crystal; symmetry; observed; functional; bulk modulus B_0 [GPa]
half-Heusler LaPtBi; -; -; r²SCAN; 85
Co2Al; P4/mmm; -; r²SCAN; 183
TiO2-II; -; bulk modulus 258 GPa (powder); r²SCAN; 229
HfMnNi6; Fm-3m; -; r²SCAN; 187
Nb3VC4; Cmmm; -; r²SCAN; 287
BaTaO2N; P4/mmm; -; r²SCAN; 204
Fe2Si3; P-3m1; -; GGA-PBEsol; 221
Ag2MoBr6; P-31c; -; r²SCAN+rVV10; 39
Ti2MnPdSb2; R3m; -; r²SCAN; 100
Zr7Ta8ZnC16; P-1; -; r²SCAN; 275
LaBi3Se6; P21/m; -; r²SCAN+rVV10; 45
AgNb2Se4; Pnma; -; r²SCAN; 56
Zr3Nb2Ga3; P63/mcm; -; r²SCAN; 137
FeSiB; Cmcm; -; r²SCAN; 164
La2ZrN3; Immm; -; r²SCAN; 150
CoNiSi4; R-3m; -; r²SCAN; 188